Computed values

In experiments on MgTe (P63mc), the volume is 33.00 Å³/atom (diffraction).
Q: What does AM05 give for rock salt magnesium telluride (initial structure: rock salt)?
A: The average volume per atom is 25.9 Å^3/atom.

Q: What does r2SCAN+D3(BJ) give for NbMoSe$_{4}$ [Cm]?
A: The average volume per atom is 21.0 Å^3/atom.

Task: estimate the PET-OMat-S (machine-learned potential) result for PdAu$_{5}$Sn$_{2}$ [Pmm2].
Answer: average volume per atom 19.0 Å^3/atom

Task: estimate the r2SCAN+rVV10 result for SnSi$_{5}$ [P2$_{1}$/m] ((001)-plane biaxial strain: +1%).
Answer: average volume per atom 22.5 Å^3/atom